DFT results

ordered Sn0.75Ge0.25O2 [P-4m2], at 10 gigapascals by PBEsol → cell volume per atom 12.3 Å^3/atom
TaRh2 [P2_1/m] by LDA → cell volume per atom 14.5 Å^3/atom
YMn2GeSi [I4mm] by HSE06 (remark: doubtful) → cell volume per atom 18.4 Å^3/atom
gamma-germanium nitride [Fd-3m], ε_[001] = +2%, uniaxial by rMS-RPBEl → cell volume per atom 10.1 Å^3/atom
Y4O4IBr3 [Cm] by rVV10 → cell volume per atom 22.0 Å^3/atom
Zr2TiNiSi4 [Pm] by r2SCAN → cell volume per atom 15.4 Å^3/atom
Y2AgSi [Fm-3m] by PET-OMAD-S (machine-learned potential) → cell volume per atom 21.8 Å^3/atom
SrZrN2 [R-3m] by PBEsol → cell volume per atom 14.3 Å^3/atom
SrSiO3 [Pm-3m], +1.5% uniaxial strain along [110] by r2SCAN → cell volume per atom 9.9 Å^3/atom [experimental value: unstrained SrSiO3 (C2/c): volume 14.92 Å³/atom (293 K, diffraction)]
ScRhZn4 [F-43m], ε_[001] = -1.2%, uniaxial by BLYP → cell volume per atom 15.1 Å^3/atom
Ti5VCN5 [P3m1] by SevenNet-0 (machine-learned potential) → cell volume per atom 9.7 Å^3/atom
RbCd4P2As [P4/mmm] by AM05 → cell volume per atom 25.8 Å^3/atom
ZrTiAg [I4mm] by HSE06 → cell volume per atom 19.2 Å^3/atom
Sc3Te2Se [P-3m1] by r2SCAN → cell volume per atom 23.8 Å^3/atom
HfTaGaC [P-3m1], -0.5% biaxial strain parallel to (11-20) by r2SCAN+SOC → cell volume per atom 15.0 Å^3/atom
Ti6NbAlC4 [P-6m2] by SOGGA → cell volume per atom 12.5 Å^3/atom
Pb2SnBr6 [R-3m], at 4 gigapascals by LDA → cell volume per atom 28.3 Å^3/atom
MoVS2Se2 [P3m1], at 3 GPa by optB86b-vdW → cell volume per atom 17.8 Å^3/atom
Zn2WO4 [C2/c] by r2SCAN → cell volume per atom 13.4 Å^3/atom
Zr3ZnN [Pm-3m] by MS1 → cell volume per atom 17.5 Å^3/atom
IrAsTe [Pmn2_1] by MACE-MPA-0 (machine-learned potential) → cell volume per atom 21.1 Å^3/atom
Ir6Zn3ZrAl2 [Immm], -0.75% biaxial strain parallel to (100) by HISS → cell volume per atom 13.8 Å^3/atom
InGa4As2Sb3 [Imm2], +1% biaxial strain parallel to (001) by LDA → cell volume per atom 26.9 Å^3/atom
TaVGa [Imma], +1% biaxial strain parallel to (100) by HSE12s → cell volume per atom 15.2 Å^3/atom